* Ba2La2AsP (Imma): DFT (PBEsol) (remark: without LO-TO splitting) highest-frequency Γ mode without LO–TO splitting 197 cm⁻¹
* PdSeO3 (P21/m), -2.4% biaxial strain in the (001) plane, other dimensions held: r²SCAN0 computed bandgap energy 3.68 eV; vs measured: PdSeO3 (P21/m): optical gap 2.71 eV (nanostructure, 2 layers, UV-vis absorption)
* Ag2CdGeS3Se (Cm): SCAN computed bandgap energy 0.65 eV
* ScGa4AlSb6 (P3m1): HISS+SOC computed direct gap Eg,dir 1.012 eV